First-principles data

We ran HSE06 on Ga2AlP3 (space group P3m1, no. 156) (under biaxial strain of +2% in the (0001) plane, other dimensions fixed) and found that its calculated bandgap energy is 2.2 eV.

We ran LDA on AgCuC2 (space group C2/m, no. 12) (in the unit cell of AgCuO2) and found that its DOS within ~0.2 eV of EF is 0.260 states/eV per atom and its Fermi velocity averaged over the Fermi surface is 3.829 10⁵ m/s.

We ran PBEsol on GaAlN2 (space group R-3m, no. 166) (at 6 GPa) and found that its V/N is 9 Å3/atom.

We ran HSE06 on Pb6CdSe7 (space group I4/mmm) (+0.5% biaxial strain in the (110) plane) and found that its a is 4.351 Å, its lattice constant c is 42.80 Å, its crystal density is 7.822 g/cm3, its average distance from each atom to its closest neighbor is 2.921 Å, its min. Cd–1NN distance is 2.760 Å and its maximum first-shell Cd–neighbour separation r_max is 3.086 Å.

When InGaAl2N4 (space group R3m, no. 160) (under biaxial strain of -3.6% in the (0001) plane, other dimensions fixed) is calculated with HSE06, the calculated bandgap energy is 2.2 eV.

When Mg2CdZnSe4 (space group Amm2, no. 38) is calculated with PBEsol, the V/N is 26 Å3/atom.

When CaIn2Ga2 (space group P-3m1, no. 164) is calculated with HSE06, the DOS within ~0.2 eV of EF is 0.301 states/eV per atom.

When ZnSnP2 (space group P-4m2) is calculated with PBEsol on HSE06 bands + spin-orbit coupling (remark: doubtful), the basal-plane hole mobility at 300 K is 241.6 cm² V⁻¹ s⁻¹, the c-axis hole mobility at 300 K is 231.8 cm² V⁻¹ s⁻¹, the mean mobility of holes parallel to the strained plane at 300 K is 241.6 cm² V⁻¹ s⁻¹ and the component of the hole mobility tensor normal to the strained plane at 300 K is 231.8 cm² V⁻¹ s⁻¹. Measurements on ZnSnP2 (chalcopyrite, I-42d) find a hole mobility of 55 cm²/(V s). Measurements on ZnSnP2 (phase not stated) find a hole mobility of 55 cm²/(V s) (5e+16 carriers per cm³, p-type).

When WTi3CN (space group Amm2, no. 38) is calculated with HSE06, the V/N is 12 Å3/atom.

When ScAl2N3 (space group P-6m2) (+1.5% uniaxial strain along [1-100]) is calculated with r²SCAN, the elastic strain energy is 1.305 meV atom⁻¹ and the uniaxial stress (+ tensile, − compressive) is 2.662 GPa.

We ran PBEsol on HgGa2S2Se2 (space group C2, no. 5) (under +3% shear between [100] and [010]) and found that its lowest optical phonon frequency at Γ (imaginary shown as negative) is 48.85 cm-1.

When GaS (space group Pnnm, no. 58) is calculated with r²SCAN, the crystal density is 3.700 g/cm3, the average distance from each atom to its closest neighbor is 2.318 Å, the a is 5.475 Å, the lattice parameter b is 9.135 Å, the lattice constant c is 3.653 Å and the average distance from the Ga site to its 4 nearest neighbors is 2.357 Å. As measured, GaS (hexagonal (lamellar), P63/mmc) has a density of 3.86 g/cm³.

We ran HSE06 on Ca2AgIn (space group P4/mmm, no. 123) and found that its bulk modulus B0 is 35 GPa.

We ran r²SCAN on magnetite (Fe3O4) (-3% axial strain in the [001] direction) (remark: without LO-TO splitting) and found that its highest Γ-point phonon frequency is 626 cm-1. Measurements on unstrained Fe3O4 (cubic spinel (above Verwey transition), Fd-3m) find a highest zone-centre phonon of 670 cm⁻¹ (single crystal, 150 K, polarized Raman scattering).

When Co3Pt6Ni2Pd (space group P-1, no. 2) is calculated with PBEsol, the bulk modulus B0 is 252 GPa.

We ran r2SCAN+rVV10 on CrGa2Te4 (space group P-3m1, no. 164) (remark: doubtful) and found that its lowest optical phonon frequency at Γ (imaginary shown as negative) is 23.22 cm-1.